Within LDA, a (001) film of VW2 (about 13 Å thick ({110} on the underlying cubic axes), with Re for the outermost W) is found to have an electron work function of 4.95 eV.
Within LDA, a (100)-oriented surface of Pt$_{2}$InAs (No. 31) (3.7 Å thick) is found to have an electron work function of 4.60 eV.
A 2D form of 1T-vanadium disulfide (No. 164) (4L) was studied in r2SCAN+D3(BJ), where its electron work function equals 5.61 eV.
Within r2SCAN+rVV10, a 2D form of Mo$_{3}$SnTe$_{8}$ (No. 6) (layer count 1) (remark: doubtful) is found to have an electron work function of 4.75 eV.
Within revPBE, the (0001) surface of Rh2O3 (R-3c) (4.7 Å film) is found to have an electron work function of 4.96 eV.
Within r²SCAN, a (010)-oriented surface of Ge$_{2}$SiC (No. 8) (7.9 Å thick) is found to have an electron work function of 4.88 eV.
A neutral vacancy on the Sb sublattice (next to 3 Se and 3 Te) in a sheet of GeSb$_{2}$SeTe$_{3}$ (supercell size: 28 atoms) was studied in GGA-PBEsol (remark: doubtful), where its electron work function equals 4.86 eV.
Within revPBE, a (010)-oriented surface of CoFe (No. 67) (6.0 Å thick) is found to have an electron work function of 4.51 eV.
Within GGA-PBE, a (100)-oriented surface of anti-rutile dititanium nitride (7.4 Å thick) is found to have an electron work function of 3.29 eV.
A (110)-oriented surface of Li$_{2}$AgSn (No. 216) (4.7 Å thick) was studied in r2SCAN+rVV10, where its electron work function equals 3.87 eV.
A sheet of Ca2FeO3Cl (P4/nmm) (2 layers) was studied in r2SCAN+rVV10, where its electron work function equals 4.48 eV.
Within LDA, a (11$\bar{2}$0)-oriented surface of Au$_{2}$AgSn (No. 187) (4.2 Å thick) is found to have an electron work function of 4.65 eV.
Within GGA-PBE, a (11$\bar{2}$0)-oriented surface of MoRu (No. 187) (5.5 Å thick) is found to have an electron work function of 4.35 eV.
Within GGA-PBE, a (110) film of IrAl (about 11 Å thick, with W for the outermost Al) is found to have an electron work function of 4.89 eV.
A 2D form of manganese phosphorus triselenide (No. 12) (layer count 1) was studied in LDA, where its electron work function equals 4.85 eV.
Within optB88-vdW, a (100)-oriented surface of RuC$_{2}$ (No. 59) (5.1 Å thick) (remark: doubtful: the cells may differ in a second way, such as a distortion that only some of them made, so their differences needn't come from the stated change) is found to have an electron work function of 4.84 eV.
Within GGA-PBEsol, the (100) surface of ZrNiSi2 (Pmn21) (3.8 Å film) is found to have an electron work function of 4.42 eV.
The (010) surface of PtCuSn2 (Pnnm) (7.0 Å film) was studied in GGA-PBEsol, where its electron work function equals 4.20 eV.
Within r2SCAN+rVV10, a (110)-oriented surface of alpha-tantalum metal (11.6 Å thick) is found to have an electron work function of 4.93 eV. Measurements on it find a work function of 4.8 eV (single crystal, (110) face, linear temperature fit extrapolated to 0 K, thermionic emission).
Within LDA, a (100)-oriented surface of Cu3Ti-type Cu$_{3}$Sn (6.4 Å thick) is found to have an electron work function of 4.76 eV.
Within HSE, a (0001)-oriented surface of trigonal tellurium (13.9 Å thick) is found to have an electron work function of 4.75 eV. Measurements on Te (P3121) find a work function of 4.95 eV.
A neutral vacancy on the Bi sublattice (site 1 of 3) in a sheet of Bi$_{3}$SbTe$_{6}$ (supercell size: 20 atoms) was studied in HSE (remark: doubtful: the run may have ended in a false, metastable or unconverged electronic or spin state), where its electron work function equals 5.38 eV.
Within GGA-PBEsol, a (110)-oriented surface of CsCl-type AuMg (18.4 Å thick) is found to have an electron work function of 4.18 eV.
Within vdW-DF2, a free-standing 2D crystal of ReMo2S3Se3 (Cm) (1-layer-thick film) (remark: doubtful) is found to have an electron work function of 4.47 eV.
Within GGA-PBEsol, a (100)-oriented surface of D023 zirconium trialuminide (No. 139) (6.0 Å thick) is found to have an electron work function of 4.35 eV. Measurements on ZrAl3 (phase not stated) find a work function of 3.31 eV (1400 K, approximate).
Within GGA-PBEsol, P incorporated on the S sublattice (site 4 of 5) in a sheet of W$_{2}$MoS$_{5}$Se (1 of 15 replaced) (remark: doubtful) is found to have an electron work function of 5.78 eV.
A (100)-oriented surface of Mo$_{2}$Re (No. 69) (7.8 Å thick) was studied in r²SCAN, where its electron work function equals 4.03 eV.
Within AM05, a (110)-oriented surface of tetrataenite (FeNi) (5.2 Å thick) is found to have an electron work function of 4.30 eV.
A (100)-oriented surface of YTiSi (No. 129) (6.1 Å thick) was studied in r²SCAN (remark: doubtful), where its electron work function equals 3.58 eV.
Within GGA-PBEsol, a (110)-oriented surface of Li$_{4}$BaN$_{2}$ (No. 141) (5.4 Å thick) is found to have an electron work function of 2.14 eV.
Within revPBE, a (0001) thin film of Mg$_{3}$Sn (thickness ≈ 10 Å) is found to have an electron work function of 3.55 eV.
A (11$\bar{2}$0)-oriented surface of CoAg (No. 187) (9.3 Å thick) was studied in optB86b-vdW, where its electron work function equals 4.45 eV.